Calculated properties

[EAM (force field)] AlZr2Ag (P4/mmm, no. 123): B0 = 98 GPa
[HSE06 hybrid DFT] CdFr2Te2 (Ibam, no. 72): computed band gap Eg = 2.37 eV
[MACE-MPA-0 (machine-learned potential)] NbTlNa2O4 (I-42m, no. 121), -2% (001) biaxial strain (remark: doubtful: it relaxed to a cell whose proportions differ from the given one's by over 8%): atomic volume = 18.2 A^3/atom
[DFT (PBEsol)] Pb2Hg3Te5 (I-4m2) (remark: without LO-TO splitting): highest optical phonon frequency at Γ = 129 cm^-1
[MS2] Sn2SiGe4C (Cm) (remark: doubtful: it includes the strain energy of another functional's geometry): ΔHf = 0.36 eV/atom
[vdW-DF2] GaNi2Mg (P4/mmm, no. 123): direction-averaged ρλ = 8.129 10⁻¹⁶ Ω m², in-plane ρλ product = 7.741 10⁻¹⁶ Ω m², bulk resistivity × MFP, c direction = 9.036 10⁻¹⁶ Ω m², ν_VRH = 0.351
[PET-OMAD-S (machine-learned potential)] W2GeSi3 (P4/mmm): B0 = 208 GPa
[rev-vdW-DF2] ordered Sn0.4Ge0.3Si0.3 (R3m, no. 160): ΔHf = 0.15 eV/atom
[evGW0@r²SCAN] GaAgP2Se5S (P1, no. 1): computed minimum vertical band gap = 1.987 eV
[r2SCAN meta-GGA] Zn3Pt (P6_3/mmc, no. 194): ab-plane electron-phonon resistivity at 300 K = 9.756 micro-ohm cm, phonon-induced electrical resistivity in the c direction at 300 K = 7.047 micro-ohm cm, electron-phonon interaction constant lambda = 0.422, mean free path of electrons at 300 K = 11.05 nm
[PBEsol+DMFT] Co3Si (Pm-3m), -0.75% biaxial strain in the (111) plane: computed band gap Eg = 0.00 eV; vs experiment: unstrained Co3Si (phase not stated): band gap = 0 eV (metallic, no gap)
[r2SCAN meta-GGA] Cd4MgSSe4 (R3m, no. 160): density = 4.943 g/cm3, mean nearest-neighbor separation = 2.597 angstrom, unit-cell parameter a = 4.275 angstrom, c = 52.34 angstrom, Cd-site bond length averaged over the 4 nearest neighbours = 2.626 angstrom
[GFN1-xTB (tight binding)] AlIn4P4As (I-4m2, no. 119), pressurized to 1 GPa: atomic volume = 25.2 A^3/atom
[r2SCAN meta-GGA] Cs2LiInI4 (P2/m): Li-site bond length averaged over the 6 nearest neighbours = 3.269 angstrom
[r2SCAN meta-GGA] ZnLiRbSe2 (I-4m2, no. 119): mean phonon thermal conductivity κph at a temperature of 300 K = 2.266 W/(m·K), phonon thermal conductivity κph in the plane normal to c at 300 K = 2.882 W/(m·K), lattice thermal conductivity κL along c at 300 K = 1.033 W/(m·K), Tr(κL)/3 at 300 K with zero isotopic mass variance = 2.332 W/(m·K)
[PET-OMAD-S (machine-learned potential)] Au4Pt (I4/m, no. 87), biaxially strained by +1.5% in the (100) plane, cell otherwise fixed (remark: without LO-TO splitting): highest optical phonon frequency at Γ = 132 cm^-1
[BEEF-vdW] RhMo3 (Fm-3m, no. 225): atomic volume = 15.6 A^3/atom
[r2SCAN meta-GGA] CaFeCoP2 (I-4m2), on the lattice of BaFeCoP2: lowest optical-branch frequency at the BZ center (negative for an imaginary mode) = 52.54 cm^-1
[r2SCAN meta-GGA] wurtzite aluminum arsenide (remark: without LO-TO splitting): highest optical phonon frequency at Γ = 365 cm^-1; vs experiment: AlAs (zinc blende, F-43m): highest zone-centre phonon = 363 cm⁻¹ (Raman)
[vdW-DF2] ZnAu2GeTe4 (I-42m, no. 121): computed band gap Eg = 0.00 eV
[DFT (PBEsol)] GaAl2N3 (I-4m2), -3% biaxial strain in the (001) plane: strain energy per atom = 17.71 meV per atom, direction-averaged in-plane stress σip (positive for tension) = -9.058 GPa
[DFT-LDA] VTi3 (Fm-3m): net magnetization = 0.00 μB per atom
[r2SCAN meta-GGA] RuW2Ti2 (I4/mmm, no. 139): ΔHf = -0.39 eV/atom
[HSE06 hybrid DFT] Na2CaCd2Te4 (C2/m): average electron effective mass = 0.21 mₑ
[PET-OMat-S (machine-learned potential)] cubic FeBaO3 (Pm-3m, no. 221), pressurized to 3 GPa (remark: without LO-TO splitting): highest optical phonon frequency at Γ = 443 cm^-1
[r2SCAN meta-GGA] CdBaSr2 (P4mm, no. 99): lowest optical-branch frequency at the BZ center (negative for an imaginary mode) = 50.33 cm^-1
[r2SCAN meta-GGA] tantalum digermanide (TaGe2) (I4/mmm, no. 139): ab-plane electron-phonon resistivity at 300 K = 9.185 micro-ohm cm, phonon-induced electrical resistivity in the c direction at 300 K = 13.57 micro-ohm cm, electron-phonon interaction constant lambda = 0.284, mean free path of electrons at 300 K = 13.89 nm; vs experiment: TaGe2 (P6222): resistivity = 70.5 μΩ cm (298 K)
[PET-OMat-S (machine-learned potential)] Zr4SiSn (I422) (remark: without LO-TO splitting): highest optical phonon frequency at Γ = 311 cm^-1
[HSE03] Mg4CoNiO6 (C2/m): maximum local spin moment = 2.687 μ_B
[r2SCAN meta-GGA] Ba2Au3Pb (Pmm2): atomic volume = 30.0 A^3/atom
[PET-OMat-S (machine-learned potential)] Cu2InYO4 (R-3m, no. 166), m/n superlattice, m = 1, n = 1: elastic tensor component C44 = 40.43 GPa, ν_VRH = 0.298, aggregate compressional wave velocity VP = 5.902 km/s, transverse elastic wave velocity in the polycrystal = 3.168 km/s, Debye characteristic temperature from elastic data = 427.5 K
[DFT (PBEsol)] ordered Cd0.25Zn0.75O (P-4m2, no. 115): atomic volume = 12.7 A^3/atom